First-principles data

When monoclinic Al1 As3 Ga2 (Pm, No. 6) is calculated with PBEsol, the energy of formation is -0.35 eV/atom.
We ran r2SCAN on trigonal Cd6 S1 Se1 Te4 (P3, No. 143) and found that its energy of formation is -0.61 eV/atom.
When GeSi4 (C2/m) is calculated with SevenNet-l3i5 (machine-learned potential), the energy of formation is 0.01 eV/atom.
When beta-Si₃N₄ (P6₃/m, No. 176) is calculated with PBE (remark: doubtful: it includes the strain energy of another functional's geometry), the energy of formation is -1.00 eV/atom. In experiments on it, the formation enthalpy is -828 kJ/mol (powder, 298.15 K, fluorine combustion calorimetry).